* As4Bi2Cs3Rh6 (space group I4/mmm, No. 139): DFT-r2SCAN V/N 25.8 Å³/atom
* ordered Cd0.5Zn0.5Sb2 (space group F222, No. 22): r²SCAN+rVV10 V/N 29.2 Å³/atom
* Li4NH (space group R-3m): DFT-r2SCAN V/N 10.5 Å³/atom; vs observed: Li4NH (I41/a): volume 9.79 Å³/atom (293 K, diffraction)
* Ge2Ru (space group C2/m, No. 12), temperature: 300: Boltzmann equation in PET-MAD (on a structure that the potential relaxed and DFT didn't) phonon mean free path at which the normalized cumulative κ_L reaches 0.5 (BTE with an MLFF, T = 300 K) 23.9 nm
* BrFGe (space group P2_1/c, No. 14), gap: HSE06: the Bethe-Salpeter equation (on r²SCAN's bands, from HSE06's gap) first bright exciton energy (based on the HSE06 gap) 3.76 eV
* CuGe2P3 (space group Cc): DFT-HSE06 enthalpy of formation -0.14 eV per atom
* B4Ga2O9 (space group C2/m, No. 12): DFT-r2SCAN enthalpy of formation -2.33 eV per atom
* Lu2MgRu (space group P4/mmm): DFT-r2SCAN V/N 22.5 Å³/atom
* GaLa2Th (space group Cmcm, No. 63): DFT-r2SCAN enthalpy of formation -0.25 eV per atom
* LaLu2Rh (space group P4/mmm, No. 123): DFT-r2SCAN magnetic moment per atom 0.00 μB per atom
* 1T-CCl2Sc2: DFT-HSE06 calculated VBM–CBM gap 1.64 eV
* K2ZnSb4 (space group I-42d): DFT-HSE06 calculated VBM–CBM gap 1.12 eV